Computed values

* MgPSe₃ in R3̄, No. 148, free-standing 2D crystal, 1-layer-thick film: r²SCAN+D3(BJ) calculated Eg (direct) 2.481 eV
* Cd5Se4Te in I-4, (100) surface, 14.6 Å film: GAM calculated Eg (direct) 0.752 eV; vs expt.: CdSe0.8Te0.2 (alloy, P63mc): band gap = 1.56 eV (film, optical absorption)
* K2SnBr4 in C2/m, (100) surface, 18.6 Å film: HSEsol calculated Eg (direct) 3.267 eV
* Zr2N2Se in P63/mmc: r²SCAN+rVV10 calculated Eg (direct) 1.854 eV
* TlSe-type InGaTe2 in I4/mcm, (100) surface, 16.5 Å film: HISS calculated Eg (direct) 0.604 eV
* Hg₂MgTe₄Zn in R3m, No. 160, (112̄0) slab, 9.0 Å slab: r2SCAN meta-GGA calculated Eg (direct) 1.491 eV
* Ge₃S₂Se₂Sn in R3m, No. 160, (112̄0) slab, 9.8 Å slab: HSE06 hybrid DFT (remark: doubtful) calculated Eg (direct) 1.086 eV
* InO₃Sc in R3m, No. 160, (112̄0) slab, 5.1 Å slab: DFT-LDA calculated Eg (direct) 2.043 eV
* CoCl3 in R-3: r2SCAN meta-GGA calculated Eg (direct) 1.767 eV
* PoRa in Fm3̄m, No. 225, (110) slab, 12.9 Å slab: r2SCAN meta-GGA calculated Eg (direct) 1.317 eV
* BeCN₂ in I4̄m2, No. 119, (100) slab, 5.9 Å slab: DFT (PBEsol) calculated Eg (direct) 4.305 eV
* CaSi₂SrZn₂ in P3̄m1, No. 164, (112̄0) slab, 4.2 Å slab: HSE06 hybrid DFT calculated Eg (direct) 0.284 eV